- Ba₂YOsO₆ (Fm3̄m): r2SCAN+rVV10 mean atomic volume 15 Å³ per atom
- YZnGe (P6₃/mmc): DFT (r2SCAN) E_f -0.7 eV/atom
- Lu₄O₄SeS (P2/m): DFT (PBE) mean atomic volume 16 Å³ per atom
- Ba₂Cu₃O₄Br₂ (I4/mmm): DFT (PBE) mean atomic volume 21 Å³ per atom [lab value: volume = 20.31 Å³/atom (diffraction)]
- BiNiO3 (P-1): r2SCAN+U theoretical density 8.86 g/cm^3, E_hull (compound itself excluded from the hull) 25 meV per atom
- RbMnF₄ (P2₁/c): DFT (PBE) theoretical density 3.63 g/cm^3, E_hull (compound itself excluded from the hull) -9 meV per atom, cohesion energy 4.19 eV/atom
- KMn₂O₄ (P2₁/m): DFT (r2SCAN) E_f -2.1 eV/atom
- Cs2TeI6 (Fm-3m): HSEsol E_f -0.9 eV/atom